Computed values

Q: What does GGA-PBEsol give for YTaO<sub>4</sub> (P-4m2)?
A: The ρ<sub>calc</sub> is 8.225 g/cm^3, the average nearest-neighbor distance is 2.094 Å, the length of lattice vector a is 3.553 Å, the cell parameter along the c axis is 5.340 Å and the ⟨d<sub>NN</sub>⟩ (Y site, 4-fold coordination) is 2.170 Å.
When YTaO4 (phase not stated) is measured, the density is 7.5 g/cm³ (Nb-activated phosphor).

Q: What does HSEsol give for wurtzite SiC (wurtzite-type initial configuration)?
A: The calculated bandgap energy is 3.09 eV.
As measured, it has a band gap of 3.2 eV (2H).

Q: What does LDA give for Ga2AlN3 (P3m1) (+2.4% uniaxial strain along [11-20])?
A: The cell volume per atom is 10.9 Å³/atom.

Q: What does PBE+U give for Co<sub>3</sub>SnP<sub>4</sub>O<sub>16</sub> (Pm)?
A: The largest local magnetic moment (spin contribution) is 3.120 Bohr magnetons.

Q: What does GGA-PBEsol give for Re2N3F3 (C2) (+1.5% uniaxial strain along [001], other dimensions held) (remark: doubtful)?
A: The electronic density of states near the Fermi level (within about 0.2 eV) is 0.120 states/eV per atom.

Q: What does LDA give for B<sub>6</sub>PSb<sub>5</sub> (P3m1) (remark: without LO-TO splitting)?
A: The highest optical phonon frequency at Γ is 748 cm^-1.

Task: estimate the GGA-PBEsol result for CoPt<sub>2</sub>NiSi<sub>4</sub> (Pm) (under an applied pressure of 3 GPa).
Answer: electronic density of states near the Fermi level (within about 0.2 eV) 0.280 states/eV per atom

Q: What does GGA-PBEsol give for CuZn<sub>2</sub>ScSe<sub>4</sub> (I-42m)?
A: The calculated bandgap energy is 1.19 eV.

Task: estimate the LDA result for ZrReS<sub>2</sub>Te<sub>2</sub> (P-6m2) (under an applied pressure of 0.5 GPa).
Answer: electronic density of states near the Fermi level (within about 0.2 eV) 0.964 states/eV per atom

Q: What does GGA-PBEsol give for HfZr<sub>2</sub>NbN<sub>4</sub> (Cmmm) (+0.75% isotropic strain within the (001) plane)?
A: The longest center-to-vertex distance in the Nb coordination polyhedron is 2.299 Å and the strain perpendicular to the (001) plane is -0.517 %.

Q: What does LAK give for rock salt RbBr (Fm-3m) (under an applied pressure of 1 GPa)?
A: The cell volume per atom is 38.7 Å³/atom.
In experiments on RbBr (Fm-3m) at ambient pressure, the volume is 40.65 Å³/atom (diffraction).

Q: What does GGA-PBE give for wurtzite MgO (P63mc) (+0.75% biaxial strain in the (0001) plane)?
A: The strain perpendicular to the (0001) plane is -1.111 %.

Task: estimate the r²SCAN result for Ag6ZnSi (Pmm2).
Answer: electronic density of states near the Fermi level (within about 0.2 eV) 0.234 states/eV per atom

Task: estimate the PET-MAD-S 1.6 (machine-learned potential) result for SnGe<sub>2</sub>WO<sub>8</sub> (Cmm2) (remark: without LO-TO splitting).
Answer: highest optical phonon frequency at Γ 781 cm^-1

Task: estimate the PET-OMAD-S (machine-learned potential) result for GaHg (P213) (-2% uniaxial strain along [001]) (remark: doubtful).
Answer: cell volume per atom 21.6 Å³/atom

Task: estimate the GGA-PBE result for wurtzite BeS (P6<sub>3</sub>mc).
Answer: formation enthalpy -1.07 eV/atom
In experiments on BeS (zincblende, F-43m), the formation enthalpy is -56 kcal/mol (298.15 K, solution calorimetry).